Relaxed structures from a DFT study of Ge on As's site in InAs (F-43m)

They can include metastable forms and reference structures, such as a clean host or a free molecule. Learned potentials proposed many of the starting structures, and made any amorphous part.

A periodic cell (As26GeIn27, charge +1, net moment 2 μB), relaxed in DD-RSH-CAM with forces of up to 0.13 eV/Å left:
54
Lattice="9.1235 0 -9.1235 0 9.1235 -9.1235 9.1235 9.1235 0" pbc="T T T"
Ge 10.636 10.628 -16.741
As 13.695 13.682 -16.723
As 16.727 16.731 -16.729
In 12.198 9.178 -15.165
In 9.106 12.167 -15.161
As 10.64 7.611 -13.691
As 7.582 10.617 -13.667
As 13.718 10.659 -13.656
As 10.652 13.682 -13.68
As 16.731 13.692 -13.687
As 13.685 16.711 -13.685
In 12.168 12.171 -12.15
In 15.206 15.203 -12.165
In 9.125 9.122 -12.145
As 4.58 10.62 -10.666
As 16.702 10.652 -10.668
As 10.643 4.55 -10.649
As 7.604 7.583 -10.643
As 13.68 7.6 -10.641
As 10.645 10.643 -10.642
As 7.611 13.688 -10.64
As 13.683 13.692 -10.639
As 10.639 16.732 -10.642
In 3.033 6.093 -9.125
In 9.134 6.083 -9.119
In 6.102 9.125 -9.123
In 12.162 9.131 -9.121
In 18.223 9.168 -9.149
In 3.08 12.17 -9.143
In 9.129 12.167 -9.121
In 15.193 12.165 -9.127
As 7.604 4.547 -7.61
As 4.555 7.613 -7.61
As 10.647 7.599 -7.604
As 7.609 10.643 -7.604
As 13.681 10.64 -7.602
As 10.643 13.687 -7.606
In 0.001 6.091 -6.09
In 6.081 6.095 -6.074
In 12.166 6.085 -6.088
In 9.132 9.13 -6.088
In 15.193 9.118 -6.086
In 6.1 12.172 -6.083
In 12.155 12.162 -6.092
As 4.552 4.559 -4.576
As 7.612 7.6 -4.57
As 10.645 10.64 -4.564
In 12.162 9.118 -3.054
In 9.122 12.167 -3.054
In 6.084 3.081 -3.041
In 3.052 6.095 -3.046
In 9.125 6.095 -3.038
In 6.088 9.112 -3.041
In 6.091 6.096 -0.006

A periodic cell (As26GeIn27, charge +1), relaxed in DD-RSH-CAM:
54
Lattice="9.1235 0 -9.1235 0 9.1235 -9.1235 9.1235 9.1235 0" pbc="T T T"
Ge 10.648 10.605 -16.727
As 13.699 13.687 -16.722
As 16.724 16.717 -16.739
In 9.123 6.101 -15.204
In 12.151 9.159 -15.211
In 15.208 12.165 -15.197
As 10.657 7.589 -13.678
As 7.623 10.623 -13.704
As 13.694 10.63 -13.679
As 10.652 13.688 -13.672
As 16.727 13.683 -13.686
As 13.692 16.729 -13.681
In 6.083 6.084 -12.165
In 9.139 9.124 -12.16
In 15.209 9.14 -12.165
In 12.178 12.165 -12.163
In 18.239 12.164 -12.166
As 10.639 4.565 -10.66
As 16.722 10.63 -10.651
As 10.634 16.715 -10.65
As 7.596 7.605 -10.649
As 13.69 7.595 -10.648
As 4.544 10.626 -10.627
As 10.65 10.64 -10.642
As 7.608 13.667 -10.642
As 13.687 13.683 -10.643
In 9.139 0.034 -9.115
In 12.144 3.106 -9.106
In 3.045 6.101 -9.125
In 9.12 6.093 -9.129
In 6.085 9.127 -9.108
In 12.166 9.124 -9.125
In 9.134 12.167 -9.116
In 15.208 12.162 -9.133
As 7.593 4.561 -7.61
As 4.568 7.593 -7.591
As 10.646 7.591 -7.604
As 7.608 10.641 -7.6
As 13.682 10.639 -7.608
As 10.644 13.693 -7.605
In 9.145 3.104 -6.096
In 6.079 6.096 -6.076
In 12.173 6.093 -6.078
In 9.126 9.125 -6.084
In 15.205 9.125 -6.098
In 12.155 12.166 -6.093
As 4.56 4.541 -4.568
As 7.602 7.595 -4.561
As 10.641 10.639 -4.566
In 6.084 3.061 -3.041
In 3.051 6.095 -3.046
In 9.119 6.096 -3.037
In 12.152 9.125 -3.044
In 6.09 6.096 -0.007
